When YOF (R-3m) is measured, the formation enthalpy is -1235 kJ/mol (powder, 298 K, oxide melt drop solution calorimetry). Calculations on YOF [No. 85] with DFT (r2SCAN) yield a formation energy from the elements of -4.18 eV per atom.